Computed values

crystal  symmetry  case  method  remark  ionization potential [eV]  measured
BaCa2Sb2  #164  (10-10) surface, outermost layer a half layer of Ba, subsurface CaSb, from the bulk band edges  r²SCAN+rVV10  -  3.19  -
tetragonal perovskite strontium stannate  -  (110) surface, outermost layer O, subsurface Sn2O2, from the bulk band edges  HSE06 hybrid DFT  -  6.79  SrSnO3 (Pnma): ionisation energy = 7.923 eV (film, 11 nm, in situ UPS)
HgZn3Se4  #31  (100) surface, outermost layer HgZnSe2, subsurface Se, from the bulk band edges  HSE06 hybrid DFT  -  6.01  -
BaSrTeSe  #160  (10-11) surface, outermost layer a half layer of Te, subsurface Sr, from the bulk band edges  r²SCAN+rVV10  -  5.39  -
lithium triniobate  #14  (001) surface, outermost layer O, subsurface O, from the bulk band edges  HSE06 hybrid DFT  -  9.81  -
Hf3TiO8  P-1  (010) surface, ending in 2 O over 2 O and 2 Hf, from the bulk band edges  r2SCAN meta-GGA  -  7.60  -
Cu2InGaTe2Se2  C2  (110) surface, ending in Cu over Se, from the bulk band edges  HSE06 hybrid DFT  -  5.33  -
rutile SnO2  P42/mnm  (100) surface, ending in O over Sn, from the bulk band edges  HSE06 hybrid DFT  -  9.31  SnO2 (P42/mnm): ionisation energy = 8.6 eV
Te2SeO7  #31  (110) surface, outermost layer O, subsurface O and O, from the bulk band edges  r²SCAN+rVV10  -  7.60  -
CdZnSe2  #115  (100) surface, outermost layer ZnSe, subsurface CdSe, from the bulk band edges  r²SCAN+rVV10  -  5.95  -
ScAsS  #62  (001) surface, outermost layer Sc, subsurface S, from the bulk band edges  r2SCAN meta-GGA  -  5.93  -
silver tetraiodozincate  #31  (010) surface, outermost layer 2 I, subsurface Zn, from the bulk band edges  r²SCAN+rVV10  -  6.53  -
tetraindium tritelluride  #58  (100) surface, outermost layer In, subsurface In and InTe3, from the bulk band edges  HSE06 hybrid DFT  -  4.18  -
Cu2ScO4  #88  (211) surface, outermost layer O, subsurface ScO, from the bulk band edges  r2SCAN meta-GGA  -  5.38  -
ZnGaAlO4  #74  (001) surface, outermost layer a half layer of Zn, subsurface 2 O, from the bulk band edges  r2SCAN meta-GGA  -  6.62  -
sulvanite Cu3NbTe4  P-43m  (110) surface, ending in half a plane of Cu2Te2 over CuNbTe2, from the bulk band edges  HSE06 hybrid DFT  -  4.88  -
Ba3Al2P4  #62  (101) surface, outermost layer 2 Ba, subsurface Ba, from the bulk band edges  HSE06 hybrid DFT  -  3.10  -
chalcopyrite silver gallium selenide  -  (101) surface, outermost layer Ag, subsurface Se, from the bulk band edges  r²SCAN+rVV10  -  5.45  -
Cs2NaC6N9  #176  (21-30) surface, outermost layer 0.5 N (out of NaN), subsurface C, 2 N (out of CN2), C, a half layer of N, Cs, C (out of CN2), N, NaN0.5 (out of NaN) and N, from the bulk band edges  HSE06 hybrid DFT  -  7.16  -
Sr(AsF6)F  #2  (1-10) surface, outermost layer F, subsurface F and F, from the bulk band edges  HSE06 hybrid DFT  -  10.82  -
potassium hydrogen cyanamide  #19  (010) surface, outermost layer H, subsurface H and CN2, from the bulk band edges  HSE06 hybrid DFT  -  5.48  -
MgAgAs-type ErPtSb  -  (100) surface, outermost layer a half layer of Pt, subsurface ErSb, from the bulk band edges  HSE06 hybrid DFT  4f levels left out  3.93  -
Ag3NbSe2S2  #35  (110) surface, outermost layer a half layer of Ag, subsurface Se, from the bulk band edges  r²SCAN+rVV10  -  4.60  -
MgZnTe2  #122  (101) surface, outermost layer a half layer of Te, subsurface Mg, from the bulk band edges  r²SCAN+rVV10  -  5.93  -
Na2AuBi  #63  (310) surface, outermost layer Na, subsurface Bi, Na and 2 Au, from the bulk band edges  HSE06 hybrid DFT  -  2.80  -
BiGeTe3  #162  (10-12) surface, outermost layer Te, subsurface Te, BiGe, Te and Te, from the bulk band edges  HSE06 hybrid DFT  -  5.13  -
Na3GaB4O9  P21/m  (120) surface, ending in O over O, Na and B, from the bulk band edges  r2SCAN meta-GGA  -  6.98  -
Fe2Se3S  #6  (001) surface, outermost layer Se, subsurface Fe and S, from the bulk band edges  HSE06 hybrid DFT  -  5.28  -
rutile titanium dioxide  #136  (110) surface, outermost layer O, subsurface Ti2O2, from the bulk band edges  HSE06 hybrid DFT  -  8.31  ionisation energy = 8.2 eV ((110) face)
SrCaMo2O8  #119  (101) surface, outermost layer Ca, subsurface 2 O, from the bulk band edges  r2SCAN meta-GGA  -  6.75  -
Ba3AgUS6  #167  (01-12) surface, outermost layer a half layer of BaAg, subsurface S, from the bulk band edges  r²SCAN+rVV10  -  3.73  -
AgBSe2  #2  (001) surface, outermost layer Se, subsurface Se and B, from the bulk band edges  r²SCAN+rVV10  -  5.46  -